| compound | symmetry | system | functional | remark | net magnetic moment [μB per atom] | expt. |
|---|---|---|---|---|---|---|
| MnCo2Sn3 | Cmmm | +1% biaxial strain in the (100) plane | DFT (LDA) | - | 0.55 | - |
| tetragonal Cu2 Ti1 Y1 | P4/mmm | constrained to the YTiRu₂ lattice | DFT (LDA) | - | 0.00 | - |
| monoclinic Mg1 Mn1 Se2 | Cm | - | hybrid DFT (HSE06) | not the ground state | 1.25 | - |
| tetragonal Cu1 P2 Tb1 | I4̄m2 | - | DFT (PBEsol) | - | 1.44 | - |
| tetragonal Co2 Cu2 Ni1 Pt1 | P4/mmm | - | DFT (LDA) | - | 0.65 | - |
| cubic Cd1 Mn4 Nb1 | F4̄3m | - | MS-B86bl | - | 0.56 | - |
| rhombohedral F6 Mo1 V1 | R3̄ | ε_[112̄0] = +1.5%, uniaxial | DFT (r2SCAN) | - | 0.62 | - |
| CeTeCl | P4/nmm | - | PBEsol+SOC | - | 0.31 | - |
| L12 CrPt₃ | Pm3̄m | - | LDA+SOC | - | 0.65 | saturation moment per atom = 0.63 μB (spontaneous magnetization) |
| Cu2Sb-type MnAlGe | P4/nmm | pressurized to 5 GPa | DFT (PBEsol) | - | 0.58 | MnAlGe (Cu2Sb type, P4/nmm) at ambient pressure: saturation moment per atom = 0.567 μB (spontaneous moment) |
| AuCrSe2 | R3m | - | DFT (PBEsol) | - | 0.75 | - |
| orthorhombic C1 Cr1 N2 Nb2 | Immm | (010) plane strained biaxially by +1.5% | DFT (r2SCAN) | - | 0.00 | - |
| magnetite (Fe3O4) | Fd-3m | at 5 GPa | DFT (PBEsol) | doubtful: the run may have ended in a false, metastable or unconverged electronic or spin state | 0.86 | Fe3O4 (magnetite, Fd-3m) at ambient pressure: saturation moment per atom = 0.586 μB (0 K) |
| monoclinic Mo1 O8 W1 Y2 | C2 | - | DFT (LDA) | - | 0.12 | - |
| cubic Co2 Sn1 Zn1 | Fm3̄m | (110) plane strained biaxially by +2.4% | optB88-vdW | - | 0.11 | - |
| rhombohedral Hf2 Ir1 Mn3 | R3̄m | (112̄0) plane strained biaxially by -2% | hybrid DFT (HSE06) | not the ground state | 1.38 | - |
| 1T-VTe₂ | P3̄m1 | +4.5% [11̄00]/[112̄0] shear strain | DFT (LDA) | - | 0.24 | - |
| MgMnCo2 | P4/mmm | -2.25% biaxial strain in the (001) plane, other dimensions held | r2SCAN+SOC | - | 0.97 | - |
| tetragonal C1 Li1 Ni1 Rh2 | P4/mmm | constrained to the MgRh₂NiC lattice | MS1 | - | 0.17 | - |
| Gd4P3Sb | Cmmm | - | PBEsol+SOC | - | 3.46 | - |
| Mn2GaSi | Cmmm | - | DFT (r2SCAN) | - | 1.25 | - |
| L12 FeCu₃ | Pm3̄m | - | r2SCAN+SOC | not the ground state | 0.75 | - |
| CuSiO3 | Pmma | -1.5% uniaxial strain along [010] | r2SCAN+D3(BJ) | not the ground state | 0.20 | - |
| orthorhombic Fe1 Ir5 | Cmmm | - | v2-sregTM | - | 0.00 | - |